Computed values

Cd2PCl (R3m), +1.6% (0001) biaxial strain by GGA-PBEsol => lattice constant a 4.358 Å, lattice constant c 20.25 Å, density 4.356 g/cm³, mean distance to the nearest neighbour 2.539 Å, shortest distance from Cl to its first shell of neighbours 2.759 Å, longest distance from Cl to its first shell of neighbours 3.010 Å
ordered PbSe0.5Te0.5 (R-3m) by GGA-PBEsol => lattice constant a 4.435 Å, lattice constant c 21.71 Å, density 8.362 g/cm³, mean distance to the nearest neighbour 3.102 Å
IrRu (P-3m1) by GGA-PBEsol => lattice constant a 2.710 Å, lattice constant c 8.627 Å, density 17.75 g/cm³, mean distance to the nearest neighbour 2.628 Å
HfSn2 (P6222), -1.2% biaxial strain in the (0001) plane by r²SCAN => lattice constant a 5.445 Å, lattice constant c 7.651 Å, density 10.55 g/cm³, mean distance to the nearest neighbour 2.995 Å, shortest distance from Sn to its first shell of neighbours 2.995 Å, longest distance from Sn to its first shell of neighbours 3.150 Å; vs lab value: unstrained HfSn2 (P6222): a = 5.47, c = 7.599 Å (powder X-ray diffraction)
VNiSi (F-43m), +4.5% biaxial strain in the (111) plane by GGA-PBEsol => lattice constant a 5.527 Å, density 5.438 g/cm³, mean distance to the nearest neighbour 2.320 Å, shortest distance from V to its first shell of neighbours 2.320 Å, longest distance from V to its first shell of neighbours 2.418 Å, strain normal to the (111) plane -3.232 %
Cu17Pd7Fe4 (P4/mmm) by GGA-PBE => lattice constant a 3.713 Å, lattice constant c 26.23 Å
NiLa4LiO8 (Cmmm) by PBE+U => lattice constant a 5.341 Å, lattice constant b 12.88 Å, lattice constant c 5.346 Å
V2In2Rb2O7 (P-31m) by PBE+U => lattice constant a 5.505 Å, lattice constant c 7.359 Å
PbFCl-type BaFBr, +1.2% axial strain in the [110] direction by GGA-PBEsol => lattice constant a 4.481 Å, lattice constant c 7.328 Å, density 5.332 g/cm³, mean distance to the nearest neighbour 2.881 Å, shortest distance from F to its first shell of neighbours 2.644 Å, longest distance from F to its first shell of neighbours 2.644 Å; vs lab value: unstrained BaFBr (P4/nmm): density 4.96 g/cm³ (291 K); unstrained BaFBr (PbFCl type, P4/nmm): a = 4.503, c = 7.435 Å
W3MoS6Se2 (P3m1), +3% uniaxial strain along [11-20] by PBE+D3(BJ) => lattice constant a 3.191 Å, lattice constant c 24.42 Å, density 7.559 g/cm³, mean distance to the nearest neighbour 2.420 Å, shortest distance from W to its first shell of neighbours 2.399 Å, longest distance from W to its first shell of neighbours 2.539 Å
Ti4CN3 (Pm-3m) by GGA-PBEsol => lattice constant a 4.225 Å, density 5.407 g/cm³, mean distance to the nearest neighbour 2.112 Å, shortest distance from C to its first shell of neighbours 2.112 Å, longest distance from C to its first shell of neighbours 2.112 Å
tetragonal TiCaO3 by GGA-PBE => lattice constant a 5.409 Å, lattice constant c 7.829 Å, density 3.942 g/cm³, mean distance to the nearest neighbour 2.057 Å, shortest distance from Ca to its first shell of neighbours 2.442 Å, longest distance from Ca to its first shell of neighbours 2.705 Å; vs lab value: a = 5.498, c = 7.783 Å (tetragonal I4/mcm, high-temperature phase, above 1498 K transition); TiCaO3 (perovskite, Pnma): density 4.03 g/cm³ (293 K)